At the r2SCAN level, monoclinic zinc metavanadate (#5) (under biaxial strain of +1.5% in the (001) plane) shows a hole conductivity effective mass (directional harmonic mean) of 2.289 m0.
According to GFN1-xTB (tight binding), WMo3S8 (Imm2) (+1% biaxial strain in the (010) plane) has a hole conductivity effective mass (directional harmonic mean) of 1.208 m0.
According to PBE+U, orthorhombic AlCoMg2O5 (#46) has a largest single-site spin moment (m_max) of 0.000 Bohr magnetons.
At the PBE level, rhombohedral sodium lutetium sulfide (#166) (+3.6% shear deformation between [1-100] and [11-20]) shows a lowest ω_opt(Γ) (< 0 if imaginary) of 107.5 1/cm.
According to PBEsol, tetragonal CaInP2Rb (#115) has a calculated band gap of 0.82 eV.
According to PBEsol, rhombohedral C3NbTa2W (#160) (at p = 10 GPa) has an a-axis length of 3.073 Å, a c lattice constant of 29.59 Å, a density of 13.89 g cm⁻³, an average distance from each atom to its closest neighbor of 2.144 Å and a mean bond length between the W site and its 3 nearest neighbours of 2.083 Å.
According to PBEsol, monoclinic Co4CuRu (#12) has a density of states within about 0.2 eV of the Fermi energy of 1.278 states/eV per atom, a spin polarization P close to the Fermi level of -32.92 % and a largest single-site spin moment (m_max) of 1.518 Bohr magnetons.
At the PBEsol level, hexagonal AsCl2GeK (#187) (at p = 1.5 GPa) shows a density of states within about 0.2 eV of the Fermi energy of 1.082 states/eV per atom.
At the PBEsol level, SnGe2 (P3m1) shows a volume per atom of 26.7 Å3/atom.
At the PBE level, hexagonal aluminium nitride (#187) shows a volume per atom of 9.0 Å3/atom. When AlN (P63mc) is measured, the volume is 10.43 Å³/atom (diffraction).
At the PBEsol level, Ti2TaCo3 (Cm) (-2.4% uniaxial strain along [001]) shows a density of states within about 0.4 eV of the Fermi energy of 0.993 states/eV per atom, an energy relative to the unstrained structure of 2.374 meV per atom and an axial stress under uniaxial loading (tensile positive) of -2.300 GPa.
At the r2SCAN level, jadeite (AlNaO6Si2) (under biaxial strain of -1.5% in the (001) plane) shows an a-axis length of 9.286 Å, a unit-cell parameter b of 8.428 Å, a c lattice constant of 5.245 Å, a density of 3.417 g cm⁻³, an average distance from each atom to its closest neighbor of 1.703 Å and a minimum distance from Si to its nearest neighbors of 1.589 Å. Experimentally, AlNaO6Si2 (C2/c) has a = 9.428, b = 8.565, c = 5.226 Å (single crystal, single-crystal X-ray diffraction, on the paper's own axes). Experimentally, unstrained AlNaO6Si2 (jadeite, C2/c) has a density of 3.4 g/cm³.